DFT results

Q: What does DFT (PBEsol) give for WSe$_{3}$ (space group P4/mbm)?
A: The volume is 35 Å^3/atom.

Q: What does DFT (PBEsol) give for KSnP (space group P6$_{3}$mc)?
A: The volume is 29 Å^3/atom.

Q: What does DFT (r2SCAN) give for Zr2TaNbGe2 (space group Immm) (+1.2% biaxial strain in the (001) plane)?
A: The volume is 19 Å^3/atom.

Task: estimate the DFT (PBEsol) result for YCuSi (space group P6$_{3}$/mmc).
Answer: volume 18 Å^3/atom
Measurements on it find a volume of 18.49 Å³/atom (diffraction).

Task: estimate the PET-OMat-S (machine-learned potential) result for Np2Te5 (space group P42/nmc) (+1% uniaxial strain along [110]).
Answer: volume 30 Å^3/atom

Task: estimate the DFT (r2SCAN) result for Nb3MoRu2 (space group P4/mmm) (+1.5% uniaxial strain along [001]).
Answer: volume 16 Å^3/atom

Task: estimate the DFT (r2SCAN) result for Ti$_{3}$SnC (space group Pm$\bar{3}$m).
Answer: volume 15 Å^3/atom

Q: What does DFT (PBEsol) give for PdRu$_{6}$Sn$_{4}$ (space group P3m1) (under an applied pressure of 9 GPa)?
A: The volume is 16 Å^3/atom.